Simulation summary

When the (010) surface of SnS in Pnma (6.0 Å film) is calculated with DFT (r2SCAN), the electron affinity is 4.2 eV. In experiments on SnS (Pnma), the electron affinity is 3.65 eV (single crystal, 300 K, XPS and IPES).

When a sheet of Sb2Se3 in Pnma (2 layers) is calculated with HSE06@PBE, the calculated smallest direct gap is 1.347 eV. In experiments on bulk Sb2Se3 (Pnma), the smallest direct gap is 1.22 eV.

We ran DFT (LDA) on Sn incorporated on the In sublattice (Sn_In) (next to 1 S and 3 Te) in monoclinic In₂Te₂S in Cm (1/12 substitution) (remark: doubtful: it includes the strain energy of another functional's geometry) and found that its substitution energy is 1.0 eV.

We ran DFT-PBEsol on the (112̄0) surface of hexagonal LuLa in P6̄m2 (5.3 Å thick film) and found that its surface energy is 1.0 J/m2.

We ran DFT-PBE on the (100) surface of tetragonal GaAlP₂ in P4̄m2 (13.6 Å thick film) and found that its ionization energy is 5.5 eV.

When Al4Te2SeS in Pm (under +0.5% of biaxial strain in the (100) plane (on the ordered crystal's own axes)) is calculated with DFT-PBE, the lattice constant a is 6.127 Å, the lattice constant b is 3.997 Å and the lattice constant c is 9.571 Å.

We ran DFT-PBE on the (010) surface of orthorhombic CoNiSi₂ in Pmc2₁ (23.0 Å thick film) and found that its work function is 3.9 eV.

When monoclinic Ta₃Nb₂VAsP₅ in Cm is calculated with DFT-PBE (remark: doubtful: it includes the strain energy of another functional's geometry), the energy of mixing from Ta3Nb3AsP5 and Ta3V3AsP5 in the Cm structure is 0.870 meV/atom.

We ran DFT (LDA) on a neutral P vacancy defect (v_P) (site 3 of 3) in rhombohedral Ga₃AlP₃As in R3m (cell size N_atoms = 32) (remark: doubtful) and found that its net spin moment of the cell is 0.000 μB and its largest spin moment on one atom is 0.000 μB.

When a neutral lattice vacancy (v_Ti) in fcc Ti (cell size N_atoms = 27) is calculated with DFT (r2SCAN), the mean outward shift of the defect site's first shell of neighbours is 0.063 Å and the largest shift of a host atom is 0.063 Å.

When a 2D form of orthorhombic GeSe (2-layer slab) is calculated with rev-vdW-DF2, the ionization energy is 4.7 eV. In experiments on GeSe (orthorhombic (GeS-type, Pnma)), the ionisation energy is 5.47 eV (photoemission).

When a sheet of HfPt3S3Se5 in Pm (1 layer) is calculated with r²SCAN+D3(BJ), the cleavage energy is 0.4 J/m2.

When the (111) surface of cubic Cu₂O in Pn3̄m (9.8 Å thick film) is calculated with DFT-PBE, the electron affinity is 4.3 eV. Experimentally, Cu2O (cuprite, Pn-3m) has an electron affinity of 3.3 eV (approximate).

When Sb incorporated on the Se sublattice (Sb_Se) (next to 3 Mo) in trigonal MoVS₂Se₂ in P3m1 (1/8 substitution) is calculated with DFT (LDA), the density of states within about 0.4 eV of the Fermi level is 0.549 states/eV per atom, the net spin moment of the cell is 0.016 μB and the largest spin moment on one atom is 0.006 μB.

We ran DFT-PBEsol on a (110) film of NiAl (about 8 Å thick, with Pt for the outermost Al) and found that its density of states within about 0.2 eV of the Fermi level is 0.776 states/eV per atom.

When the (110) surface of L10 CoPt in P4/mmm (5.6 Å film) is calculated with DFT-PBE (remark: doubtful: it includes the strain energy of another functional's geometry), the surface energy is 2.4 J/m2.

When tetragonal CaIn₂Si₂ in P4mm is calculated with PET-OMat-S (machine-learned potential), the formation energy is 0.1 eV/atom.

We ran DFT-PBE on the (101̄0) surface of hexagonal SnGe in P6₃/mmc (7.1 Å thick film) (remark: doubtful) and found that its density of states within about 0.2 eV of the Fermi level is 0.500 states/eV per atom.

When the (101̄1) surface of hcp Cu (9.8 Å thick film) is calculated with DFT (LDA) (remark: doubtful: it includes the strain energy of another functional's geometry), the surface energy is 1.9 J/m2. In the lab, Cu (Fm-3m) shows a mean surface energy of 1.78 J/m².

We ran DFT-PBEsol on a neutral Nb-on-Ta antisite (Nb_Ta) in tetragonal K₃Ta₂NbO₉ in P4/mmm (cell size N_atoms = 30) and found that its mean outward shift of the defect site's first shell of neighbours is 0.001 Å and its largest shift of a host atom is 0.056 Å.

We ran PW91 on the (110) surface of tetragonal MgCdO₂ in P4/mmm (11.5 Å thick film) and found that its calculated band gap is 0.4 eV.

When the (110) surface of cubic AuGaAl in F4̄3m (10.8 Å thick film) is calculated with DFT-PBE, the surface energy is 0.9 J/m2.

When a sheet of Bi4Sb2Te9 in C2/m (1 layer) is calculated with hybrid DFT (HSE06), the calculated smallest direct gap is 1.397 eV.

We ran PBE+D3(BJ) on InGaSSe in R3m and found that its lattice constant a is 3.799 Å, its lattice constant c is 23.99 Å, its density is 4.910 g/cm³, its mean distance to the nearest neighbour is 2.509 Å and its mean spacing of the layers is 7.998 Å.

When monoclinic InGaB₆N₄P₄ in Cm is calculated with PBE+D3(BJ) (remark: doubtful: it includes the strain energy of another functional's geometry), the formation energy is -0.1 eV/atom.

We ran DFT-PBE on a neutral C vacancy defect (v_C) (next to 3 Si and 1 Ti) in hexagonal TiSiC₂ in P6₃mc (cell size N_atoms = 32) and found that its calculated widest gap near the Fermi level is 0.227 eV and its calculated gap between filled and empty levels is 0.000 eV.

We ran DFT-PBEsol on Hg incorporated on the In sublattice (Hg_In) in beta-tin-type InSb in I4̄m2 (12.5% Hg-doped, under -1% (001) epitaxial strain) and found that its lattice constant a is 5.750 Å, its lattice constant c is 3.182 Å, its mean distance from the doped site to its 6 nearest neighbours is 3.015 Å and its change in volume per atom is -0.294 %.

We ran MACE-MPA-0 (machine-learned potential) on tetragonal ScV₄N₅ in P4/mmm and found that its volume is 15 Å³/atom.

When a (100)-cut slab of Fe₂Co₅ (approximately 8 Å thick, {310} in cubic notation) is calculated with RPBE, the work function is 3.7 eV.

When Ga incorporated on the Si sublattice (Ga_Si) (next to 4 C) in orthorhombic Si₄C₃Ge in Amm2 (1/16 substitution) is calculated with PET-MAD-S 1.6 (machine-learned potential), the substitution energy is -0.6 eV.

When the (10-10) surface of Sc2GaN3 in P-3m1 (5.4 Å film) is calculated with DFT-PBE, the electron affinity is 3.2 eV.

We ran hybrid DFT (HSE06) on triclinic In₂AsO₅ in P1̄ and found that its calculated band gap is 2.5 eV.